Calculated properties

Crystal, Space group, System, Method, Average volume per atom [Å^3/atom], measured
Ba₃As₂Sb, "P6̄2m, No. 189", -, vdW-DF3-opt1, 37.1, -
TaTiSi, I4/mmm, -, DFT-PBEsol, 15.3, -
BaIrPdO₆, "P312, No. 149", -, MS1, 15.3, -
NiAu2Zn, Fm-3m, -, WC, 14.6, -
D03 Fe₃Ga, "Fm3̄m, No. 225", -, hybrid DFT (HSE06), 12.9, Fe3Ga (Pm-3m): volume 12.45 Å³/atom (diffraction)
BaMgAsH, "P3m1, No. 156", -, WC, 21.6, -
chalcopyrite silver aluminum telluride, -, +0.8% biaxial strain in the (110) plane, r²SCAN+D3(BJ), 30.4, unstrained AgAlTe2 (I-42d): volume 29.31 Å³/atom (diffraction)
Pd2CuSn, Fmmm, -, SevenNet-0 (machine-learned potential), 15.7, -
Ta₂CoRu₅, "I4/mmm, No. 139", at 3 GPa, hybrid DFT (HSE06), 13.8, -
Al₂AsSb, "P3m1, No. 156", +0.5% biaxial strain in the (0001) plane, DFT-PBEsol, 26.1, -
Mg₂ScNi₃, "P4/mmm, No. 123", -, SG4, 14.3, -
ZrSn₂S₃Se₃, "P3m1, No. 156", -1% biaxial strain in the (0001) plane, r²SCAN+D3(BJ), 24.2, -
La₂Ag₂O₅, "C2/m, No. 12", -1.5% biaxial strain in the (100) plane, DFT-PBEsol, 14.6, -
La₂ZnNiSb₂, "P6̄m2, No. 187", -, PET-OMat-S (machine-learned potential), 24.9, -
Pb₂Sn₂HgS₅, "Cm, No. 8", -, r²SCAN+rVV10, 25.2, -
In2Sn2BiSb, P-4m2, -, hybrid DFT (HSE06), 33.1, -
SnGe₂Si₅, "Pmm2, No. 25", -, MACE-MPA-0 (machine-learned potential), 22.8, -
Sc₃In₃Al₂N₈, "P2/m, No. 10", -2% uniaxial strain along [010], DFT-PBEsol, 10.9, -
Al₅AsSb₄, "Imm2, No. 44", -, DFT-PBEsol, 27.8, -
Hf₃TiO₈, "C2/m, No. 12", -, PET-OMAD-S (machine-learned potential), 11.8, -
CdZn₃SeTe₃, "R3m, No. 160", at 8 GPa, DFT-PBEsol, 24.8, -
Pt3Se4Te2, P3m1, at 0.5 GPa, rVV10, 23.0, -
Sr₂CdSi, "Amm2, No. 38", -, hybrid DFT (HSE06), 32.2, -
ZnGa₂SeSTe₂, "P1, No. 1", -2% biaxial strain in the (100) plane, DFT-PBEsol, 25.2, -
IrPt₄, "I4/m, No. 87", -2% uniaxial strain along [110], DFT (r2SCAN), 15.0, -
zinc-blende ZnSe, F-43m, -2% biaxial strain in the (110) plane, TM, 21.9, unstrained ZnSe (F-43m): volume 22.55 Å³/atom (diffraction)
Fe2BiSbO8, Immm, +0.8% uniaxial strain along [100], DFT (r2SCAN), 11.6, -
Zn3CoN, P4/mmm, +2% uniaxial strain along [001], SevenNet-0 (machine-learned potential), 12.4, -
Y₂AsO₂, "I4/mmm, No. 139", -, optB88-vdW, 18.2, -
Ag₂PbSe₂O₈, "R3̄m, No. 166", -, DFT (r2SCAN), 13.9, -
CuInSi₂O₆, "R32, No. 155", -, hybrid DFT (HSE06), 8.7, -
Nb₅Mo₃, "P4/mmm, No. 123", -, r²SCAN+SOC, 17.0, -